Computed values

| formula | symmetry | case | experiment | functional | remark | result |
|---|---|---|---|---|---|---|
| trigonal Cd₄SSeTe₂ | P3m1 | - | - | optB88-vdW | - | atomic volume 32.1 A^3/atom |
| trigonal ordered W₀.₅Mo₀.₅N | P3̄m1 | -1% (0001) biaxial strain | - | DFT-PBE | - | lattice parameter a 2.830 angstrom; cell length c 5.782 angstrom; ρ_calc 12.74 g/cm3; average nearest-neighbor distance ⟨d_NN⟩ 2.179 angstrom; shortest N nearest-neighbour distance 2.177 angstrom; longest N–X distance (X = first-shell neighbor) 2.186 angstrom |
| kesterite Cu2ZnSnSe4 | I-4 | +2% biaxial strain in the (001) plane | unstrained Cu2ZnSnSe4 (I-42m): volume 22.93 Å³/atom (diffraction) | DFT-PBE | - | atomic volume 24.4 A^3/atom |
| orthorhombic TaWCN | Pmm2 | +2% (001) biaxial strain | - | DFT-PBEsol | - | atomic volume 10.8 A^3/atom |
| rhombohedral InAuSb₂ | R3m | - | - | PET-MAD-S 1.6 (machine-learned potential) | - | bulk modulus K 52 GPa |
| tetragonal Ru₂Co₂Cu₃Al₇ | P4mm | at 12 GPa | - | DFT (LDA) | - | total magnetic moment per atom 0.00 μB/atom |
| cubic perovskite CsPbBr₃ | - | under +0.75% shear between [001] and [110] | - | HSEsol | - | calculated VBM–CBM gap 2.36 eV |
| orthorhombic ordered Nb₀.₅Ta₀.₅ | Cmmm | - | - | DFT-PBE | - | near-Fermi-level density of states (DOS, window half-width ≈ 0.2 eV) 1.431 states/eV per atom; mean carrier speed at the Fermi energy 5.258 10⁵ m/s |
| trigonal ordered MoS₁.₂₅Se₀.₇₅ | P3m1 | +2.4% (0001) biaxial strain | - | PET-OMat-S+D3(BJ) (machine-learned potential) | - | atomic volume 18.9 A^3/atom |
| tetragonal TiMn₄Al₈ | I4/mmm | under +4.5% shear between [110] and [001] | - | DFT-PBE | - | average nearest-neighbor distance ⟨d_NN⟩ 2.516 angstrom; shortest Mn nearest-neighbour distance 2.439 angstrom; longest Mn–X distance (X = first-shell neighbor) 2.618 angstrom |
| tetragonal ordered Cd₀.₅Hg₀.₅Te | P4̄m2 | at 1 GPa | - | Stillinger-Weber (force field) | - | atomic volume 33.1 A^3/atom |
| naquite (FeSi) | - | - | band gap 0.06 eV (cubic, approximate, below 100 K; gap closes at higher temperature) | PBE+SOC | doubtful: the gap is so narrow that the bands may be crossed or inverted | calculated VBM–CBM gap 0.13 eV |
| trigonal ordered Cd₀.₅Zn₀.₅Se | P3m1 | with the lattice vectors of CdZnS₂ | - | DFT-r2SCAN | - | average nearest-neighbor distance ⟨d_NN⟩ 2.415 angstrom; avg. NN distance at the Se site (4 neighbors) 2.448 angstrom |
| trigonal ordered Cs₀.₅K₀.₅I | P3̄m1 | - | - | DFT-r2SCAN | - | orientationally averaged effective hole mass (harmonic average) 1.217 m0 |
| tetragonal NaLaPI | P4/mmm | with the lattice vectors of NaLaAsI | - | DFT-PBE | - | C33 59.14 GPa; C44 13.98 GPa; polycrystalline Poisson's ratio ν (Hill average) 0.237; isotropic aggregate V_P 3.875 km/s; transverse acoustic velocity v_T in polycrystalline form 2.275 km/s; θ_D from the mean sound velocity 237.4 K |
| trigonal CaTiMoO₆ | P312 | [0001] axis strained uniaxially by +1% | - | DFT-r2SCAN | - | atomic volume 12.7 A^3/atom |